trigonal AsGa2In2Sb3 (P3m1), +3% biaxial strain in the (0001) plane by r2SCAN meta-GGA -> a-axis length 4.529 Å, c-axis lattice parameter 14.38 Å, volumetric mass density 5.261 g/cm3, average distance from each atom to its closest neighbor 2.694 Å, smallest first-neighbour distance of antimony 2.665 Å, longest center-to-vertex distance in the Sb coordination polyhedron 2.846 Å
trigonal S7SeSnW3 (P3m1) by r²SCAN+D3(BJ) -> a-axis length 3.283 Å, c-axis lattice parameter 24.84 Å, volumetric mass density 6.974 g/cm3, average distance from each atom to its closest neighbor 2.458 Å
tetragonal CoSi2WZr (I-4m2), +3% biaxial strain in the (110) plane by r2SCAN meta-GGA -> a-axis length 3.766 Å, c-axis lattice parameter 11.20 Å, volumetric mass density 8.166 g/cm3, average distance from each atom to its closest neighbor 2.515 Å, smallest first-neighbour distance of zirconium 2.859 Å, longest center-to-vertex distance in the Zr coordination polyhedron 2.974 Å
WAl3 (Pmm2) by r2SCAN meta-GGA -> a-axis length 2.761 Å, lattice parameter b 4.564 Å, c-axis lattice parameter 4.816 Å, volumetric mass density 7.245 g/cm3, average distance from each atom to its closest neighbor 2.745 Å
tetragonal ordered Ba0.75Sr0.25 (I4/mmm) by DFT (PBEsol) -> a-axis length 6.116 Å, c-axis lattice parameter 12.23 Å, volumetric mass density 3.628 g/cm3, average distance from each atom to its closest neighbor 4.324 Å
tetragonal CdGeK2Se4 (I-4) by r2SCAN meta-GGA -> a-axis length 7.570 Å, c-axis lattice parameter 8.586 Å, volumetric mass density 3.909 g/cm3, average distance from each atom to its closest neighbor 2.653 Å
hexagonal scandium monotelluride (P6_3/mmc), at 4.5 GPa by r2SCAN meta-GGA -> a-axis length 4.042 Å, c-axis lattice parameter 13.54 Å, volumetric mass density 5.979 g/cm3, average distance from each atom to its closest neighbor 2.862 Å, smallest first-neighbour distance of scandium 2.840 Å, longest center-to-vertex distance in the Sc coordination polyhedron 2.928 Å [experiment: ScTe (P63/mmc) at ambient pressure: a = 4.097, c = 13.602 Å (293 K, diffraction); ScTe (hexagonal, P63/mmc) at ambient pressure: density 5.65 g/cm³ (298 K)]
CoCuPt8 (Cmmm) by r2SCAN meta-GGA -> a-axis length 3.886 Å, lattice parameter b 19.31 Å, c-axis lattice parameter 3.892 Å, volumetric mass density 19.14 g/cm3, average distance from each atom to its closest neighbor 2.680 Å
rhombohedral Al4Co2Rh (R-3m) by r2SCAN meta-GGA -> a-axis length 4.069 Å, c-axis lattice parameter 19.48 Å, volumetric mass density 5.864 g/cm3, average distance from each atom to its closest neighbor 2.427 Å
In2GaAlSb3As (P1), +2% biaxial strain in the (001) plane by r2SCAN meta-GGA -> a-axis length 6.368 Å, lattice parameter b 6.370 Å, c-axis lattice parameter 7.549 Å, volumetric mass density 5.162 g/cm3, average distance from each atom to its closest neighbor 2.614 Å, smallest first-neighbour distance of aluminum 2.497 Å
rhombohedral Bi4CdGa4S (R3m) by r2SCAN meta-GGA -> a-axis length 4.442 Å, c-axis lattice parameter 53.98 Å, volumetric mass density 6.802 g/cm3, average distance from each atom to its closest neighbor 2.645 Å
orthorhombic C6Si5Sn (C222) by r2SCAN meta-GGA -> a-axis length 4.471 Å, lattice parameter b 13.38 Å, c-axis lattice parameter 4.470 Å, volumetric mass density 4.113 g/cm3, average distance from each atom to its closest neighbor 1.913 Å